As$_4$SeS$_3$Cl$_4$ in No. 8 / rVV10 / volume per atom: 24.3 Å³/atom
Pt$_7$Cu in No. 225 / GFN1-xTB (tight binding) / volume per atom: 16.8 Å³/atom [experiment: volume = 14.77 Å³/atom (diffraction)]
BaZnSi$_3$ in No. 107 / DFT-LDA / volume per atom: 19.5 Å³/atom
ordered Hf$_{0.5}$Zr$_{0.5}$TiAs in No. 107, pressurized to 5 GPa / DFT (PBEsol) / volume per atom: 16.5 Å³/atom
PdIrGe in No. 186 / r2SCAN+D3(BJ)-ATM / volume per atom: 15.1 Å³/atom
Sr2RuAlO6 in Fm-3m / HSE12s (remark: not the ground state) / volume per atom: 11.1 Å³/atom
YAu$_2$Mg$_2$ in No. 139 / DFT (PBEsol) / volume per atom: 20.9 Å³/atom
BaPdCdGa in R3m, +2% uniaxial strain along [0001] / DFT (PBEsol) / volume per atom: 25.8 Å³/atom